Calculated properties

According to r²SCAN, Rh6IrPt (P4/mmm) has a volume of 14 Å³/atom.

According to r²SCAN, Ga$_{4}$Al$_{3}$N$_{2}$As$_{5}$ (R3m, No. 160) has a volume of 19 Å³/atom.

According to r²SCAN, LaPtGaN (P4/nmm) (+1.2% uniaxial strain along [100]) has a volume of 18 Å³/atom.

According to HISS, Ta3SiC (Cmcm) has a volume of 14 Å³/atom.

According to LDA, Sn3MgS4 (Pm-3m) has a volume of 22 Å³/atom.

At the r²SCAN level, Cs2KYBr6 (#123) (P4/mmm ordering, 67% unlike pairs) shows a volume of 41 Å³/atom.

At the r2SCAN+D3(BJ) level, MnF$_{6}$ (R$\bar{3}$, No. 148) shows a volume of 12 Å³/atom.

At the HSE level, Y$_{3}$SnN (Pm$\bar{3}$m, No. 221) shows a volume of 22 Å³/atom.

Measurements on C6H2Cl4 (P21/c) find a volume of 15.68 Å³/atom (90 K, diffraction). According to PET-MAD-S 1.6+D3(BJ) (machine-learned potential), C6H2Cl4 (P21/c) (remark: doubtful: it relaxed to a cell whose proportions differ from the given one's by over 8%) has a volume of 16 Å³/atom.

According to r2SCAN-L, Cu3Co4Si (I4/mmm) (remark: doubtful: it relaxed to a cell whose proportions differ from the given one's by over 8%) has a volume of 11 Å³/atom.

When unstrained CO2 (Pa-3) is measured, the volume is 14.82 Å³/atom (150 K, diffraction). At the r2SCAN+D3(BJ) level, CO2-III (Cmce) (+1.2% uniaxial strain along [100]) shows a volume of 14 Å³/atom.

According to HSE, LiNbPtZn (F$\bar{4}$3m, No. 216) has a volume of 14 Å³/atom.

At the GGA-PBEsol level, CdIr2Ga2 (P4/mbm) shows a volume of 15 Å³/atom.

At the rev-vdW-DF2 level, Si$_{2}$C$_{3}$ (Imm2, No. 44) (at a pressure of 2 GPa) shows a volume of 10 Å³/atom.

At the r²SCAN level, Rh$_{3}$Zn (Imm2, No. 44) (+0.75% (100) biaxial strain) shows a volume of 14 Å³/atom.

At the r2SCAN+D3(BJ)+SOC level, AuPd$_{2}$CuSn$_{2}$ (P3m1, No. 156) shows a volume of 17 Å³/atom.